DFT results

compound & symmetry & case & theory & remark & result & expt. \\
\hline
ZnNiLaGe & R3m, No. 160 & - & PET-OMat-S (machine-learned potential) & - & bulk modulus 79 GPa & - \\
RuMn$_{2}$C$_{6}$N$_{6}$ & P$\bar{3}$1m, No. 162 & - & r2SCAN meta-GGA & not the ground state & lattice parameter a 6.042 Å; c 6.718 Å; D$_{calc}$ 2.870 g/cm³; avg. NN distance r$_{NN}$ 1.372 Å & - \\
Ga2Te5 & I4/m & - & DFT (PBEsol) & - & calculated min. direct gap 0.728 eV & Ga2Te5 (I4/m): smallest direct gap = 1.36 eV (film, optical absorption corrected for scattering) \\
Mg2ZnCd3Se6 & P1 & - & DFT (PBEsol) & - & D$_{calc}$ 4.843 g/cm³; avg. NN distance r$_{NN}$ 2.530 Å; lattice parameter a 6.877 Å; unit-cell parameter b 7.296 Å; c 7.297 Å; average distance d$_{avg}$ from Zn to the 4 nearest atoms 2.453 Å & - \\
TaMg$_{4}$PN$_{6}$ & Cm, No. 8 & - & HSE06 hybrid DFT & doubtful & conduction-band effective mass 0.89 m0 & - \\
CuLaO & P4/nmm, No. 129 & lattice fixed to that of LaAuO & DFT-LDA & - & calculated bandgap 0.00 eV & - \\
In$_{4}$AuPd & P4/mmm, No. 123 & - & PET-OMat-S (machine-learned potential) & without LO-TO splitting & highest optical phonon frequency at Γ 155 cm⁻¹ & - \\
Sn$_{3}$Ge$_{2}$Si$_{3}$ & P3m1, No. 156 & at a pressure of 1 GPa & GFN1-xTB (tight binding) & without LO-TO splitting & highest optical phonon frequency at Γ 374 cm⁻¹ & - \\
spinel V$_{2}$MgO$_{4}$ & Fd$\bar{3}$m, No. 227 & -1.6% [001] uniaxial strain & DFT-LDA & not the ground state & calculated bandgap 0.00 eV & - \\
TlSbF4 & C2 & -1% biaxial strain in the (001) plane & MACE-MPA-0 (machine-learned potential) & - & ΔE vs. the undeformed cell 0.230 meV per atom; mean biaxial stress (tension positive) -0.159 GPa & - \\
Hf3SiO8 & I-42m & - & r2SCAN meta-GGA & - & static ε$_{r}$ 19.8 & - \\
YAP (AlYO$_{3}$) & - & at a pressure of 3 GPa & DFT (PBEsol) & - & cell volume per atom 10.0 A^3/atom & AlYO3 (P63/mmc) at ambient pressure: volume = 12.34 Å³/atom (diffraction) \\